Computed values

When C7Br9N [Fdd2] is calculated with r2SCAN+D3(BJ), the theoretical E_gap is 3.17 eV.
We ran r2SCAN meta-GGA on Ni5GaP [P4/mmm] (+0.8% biaxial strain in the (100) plane) and found that its theoretical E_gap is 0.00 eV.
We ran evGW0@r2SCAN on α-CF4 [C2/c] and found that its theoretical E_gap is 15.19 eV.
We ran TPSS on LaNiIn [P-62m] and found that its theoretical E_gap is 0.00 eV.
We ran HSE06 hybrid DFT on SrB6 [Pm-3m] and found that its theoretical E_gap is 0.43 eV. As measured, it has a band gap of 1.15 eV (cubic hexaboride, single crystal, ARPES).
When CuAuBi2Te6 [Cm] (+2.4% uniaxial strain along [001]) is calculated with HSE06 hybrid DFT, the theoretical E_gap is 0.45 eV.
We ran optB88-vdW on V3Cr3Ge2 [R32] (+0.8% biaxial strain in the (0001) plane) and found that its theoretical E_gap is 0.00 eV.
We ran DFT-LDA on Li2CdGe [Fm-3m] and found that its theoretical E_gap is 0.00 eV.